Computed values

Within r2SCAN meta-GGA, trigonal Cr2Se3 (chromium sesquiselenide) [P-31c] (biaxially strained by +1% in the (0001) plane) is found to have a D(E) averaged from about 0.4 eV below to about 0.4 eV above EF of 0.159 states/eV per atom, a spin polarisation in the vicinity of the Fermi level of 88.38 %, a maximum atom-resolved spin moment of 3.243 Bohr magnetons, an E_strained − E_unstrained of 1.567 meV/atom and a mean in-plane stress (negative in compression) of 1.277 GPa. In the lab, unstrained Cr2Se3 (R-3) shows an ordered moment of 2.6 μB (for Cr, 6.5 K, quoted from the magnetic structure study of Adachi et al.).
Within DFT-LDA, HfZnMn [I4mm] is found to have a D(E) averaged from about 0.4 eV below to about 0.4 eV above EF of 0.979 states/eV per atom and a maximum atom-resolved spin moment of 1.285 Bohr magnetons.